wolframite-type ScNbO4 (P2/c) was studied in M05-2X, where its calculated largest energy gap near the Fermi level equals 8.786 eV and its calculated gap between the highest occupied and lowest unoccupied levels equals 8.786 eV. Experiment gives it a band gap of 4.8 eV (monoclinic wolframite-type, powder, UV-vis diffuse reflectance). An In atom occupying a Pb lattice site (In_Pb) in alpha-PbO2 (sublattice concentration 1/8) was studied in DFT-HSE06, where its calculated largest energy gap near the Fermi level equals 0.480 eV, its calculated gap between the highest occupied and lowest unoccupied levels equals 0.480 eV, its total spin moment m_s of the cell equals 1 Bohr magnetons and its maximum spin magnetic moment on a single atom equals 0.443 Bohr magnetons. As measured, undoped PbO2 (β, P42/mnm) has an optical gap of 1.7 eV. Cd5ZnSe6 (No. 156) was studied in DFT-HSE06, where its calculated largest energy gap near the Fermi level equals 1.600 eV and its calculated gap between the highest occupied and lowest unoccupied levels equals 1.600 eV. Within HSE06+D3(BJ), a Br atom occupying a Cl lattice site (Br_Cl) in ZrICl (No. 12) (Br doping level: 8.33%) is found to have a calculated largest energy gap near the Fermi level of 1.082 eV and a calculated gap between the highest occupied and lowest unoccupied levels of 1.082 eV. Ge substituting for Ga in GaAl2BAs4 (R3m) (1 in 4) was studied in DFT-HSE06, where its calculated largest energy gap near the Fermi level equals 0.999 eV and its calculated gap between the highest occupied and lowest unoccupied levels equals 0.000 eV. Cu substituting for Li (site 2 of 2) in hexagonal LiO (P63/mmc) (6.25% Cu) was studied in DFT-PBEsol (remark: doubtful: the moment doesn't fit the electron count, so bands are partly filled on this k-mesh), where its calculated largest energy gap near the Fermi level equals 1.479 eV and its calculated gap between the highest occupied and lowest unoccupied levels equals 0.000 eV. As measured, undoped LiO (P63/mmc) has an optical gap of 3.0 eV (powder, 295 K, UV/Vis diffuse reflectance). Within revTPSS, tetragonal LaNbO4 is found to have a calculated largest energy gap near the Fermi level of 4.392 eV and a calculated gap between the highest occupied and lowest unoccupied levels of 4.392 eV. Experiment gives LaNbO4 (monoclinic fergusonite, C2/c) a band gap of 4.35 eV (powder, UV-vis diffuse reflectance). A S atom occupying an I lattice site (S_I) (site 3 of 6) in MgI2 (No. 156) (sublattice concentration 1/24) was studied in HSE06+D3(BJ), where its calculated largest energy gap near the Fermi level equals 3.012 eV, its calculated gap between the highest occupied and lowest unoccupied levels equals 1.109 eV, its total spin moment m_s of the cell equals 1 Bohr magnetons and its maximum spin magnetic moment on a single atom equals 0.614 Bohr magnetons.